Computed values

We ran MACE-MPA-0 (machine-learned potential) on Mg2 Sr1 Zn2 (#12) and found that its volume is 25.4 Å³/atom. We ran PBEsol on Al2 In3 P4 Sb1 (#44) (+0.8% strain applied along the [100] axis) and found that its volume is 25.0 Å³/atom. When marcasite-type ruthenium dinitride (+1.5% strain applied along the [001] axis) is calculated with r²SCAN-L, the volume is 9.2 Å³/atom. When O6 Pb2 Sn1 (#12) is calculated with PBEsol, the volume is 14.1 Å³/atom. We ran HSE06 on Ca1 Rh2 Sn2 (#69) and found that its volume is 21.5 Å³/atom. We ran vdW-DF on Cs2 Mo1 O2 S2 (#15) (under biaxial strain of -3.6% in the (001) plane) and found that its volume is 28.5 Å³/atom. We ran r2SCAN on ScAgCr2O8 (I-4m2) (at 7.5 GPa) and found that its volume is 11.6 Å³/atom. When Ge1 O6 Sn1 Zr1 (#8) is calculated with SevenNet-0+D3(BJ) (machine-learned potential), the volume is 12.4 Å³/atom. When PtCu3Ag2 (P-3m1) is calculated with MACE-MPA-0 (machine-learned potential), the volume is 14.8 Å³/atom. We ran r2SCAN on Li1 S2 Y1 (#141) (under biaxial strain of -0.8% in the (001) plane) and found that its volume is 20.4 Å³/atom. We ran SOGGA on ordered Mg0.5Cd0.5Se (#115) and found that its volume is 26.9 Å³/atom. We ran HSE06+D3 on elemental phosphorus (P) (#166) (under 2 GPa) and found that its volume is 22.5 Å³/atom. Measurements on P (Cmce) at ambient pressure find a volume of 19.03 Å³/atom (293 K, diffraction). When Ga4 Si1 (#87) is calculated with r2SCAN, the volume is 17.3 Å³/atom. We ran rMS-RPBEl on AuAg2Zn (P4/mmm) and found that its volume is 16.4 Å³/atom. When Ca1 Fe2 Si2 (#139) (+2% strain applied along the [100] axis) is calculated with HSE06 (remark: doubtful), the volume is 17.0 Å³/atom. We ran HSE06 on P2 Rh3 (#115) and found that its volume is 13.6 Å³/atom. We ran PET-OMAD-S (machine-learned potential) on Br4 In1 K1 Rb2 (#10) (-1% strain applied along the [001] axis) and found that its volume is 37.2 Å³/atom. We ran r²SCAN+D3(BJ)-ATM on Ag2ScF5 (Immm) and found that its volume is 14.2 Å³/atom. When MoSe2 (Pnnm) is calculated with PET-MAD-S 1.6 (machine-learned potential), the volume is 19.6 Å³/atom. We ran MS-PBEl on CuAl2-type Ta2Ni (#140) and found that its volume is 15.3 Å³/atom. As measured, Ta2Ni (I4/mcm) has a volume of 15.55 Å³/atom (diffraction). We ran BLYP on PbSn4Se5 (R-3m) and found that its volume is 30.5 Å³/atom. When AuCu4In (F-43m) is calculated with BEEF-vdW, the volume is 15.1 Å³/atom. We ran r²SCAN+SOC on LuSc3S4F4 (I4mm) and found that its volume is 14.2 Å³/atom. We ran PBEsol on TeO2 (Fdd2) (+2% uniaxial strain along [010]) (remark: doubtful: it relaxed to a cell whose proportions differ from the given one's by over 8%) and found that its volume is 15.5 Å³/atom. In experiments on unstrained TeO2 (P41212), the volume is 14.70 Å³/atom (diffraction).